Computed values

| compound | space group | system | theory | result | experiment |
|---|---|---|---|---|---|
| BaAu2S2 | I4/mmm | - | DFT (LDA) | density of states within about 0.2 eV of the Fermi energy 0.047 states/eV per atom | - |
| Ti₂RuAl | #123 | - | SevenNet-l3i5 (machine-learned potential) | C44 27.72 GPa; Poisson's ratio νH in the Hill approximation 0.422; polycrystalline longitudinal elastic wave velocity vl 5.592 km s⁻¹; polycrystalline shear wave velocity 2.050 km s⁻¹; Debye temperature from elastic constants 279.5 K | - |
| rock-salt SrTe | Fm-3m | +1.6% biaxial strain in the (001) plane, other dimensions held | WC | calculated smallest direct gap 2.376 eV | unstrained SrTe (Fm-3m): smallest direct gap 3.6 eV (optical spectroscopy) |
| rock-salt TiC | - | - | DFT-PBEsol | lattice parameter a 4.293 Å; density 5.026 g/cc; nearest-neighbor distance averaged over all atoms 2.147 Å; shortest Ti–X distance (X in the first shell) 2.147 Å; longest Ti bond length in the first coordination shell 2.147 Å | a = 4.318 Å (298 K), density 4.93 g/cm³ (fcc) |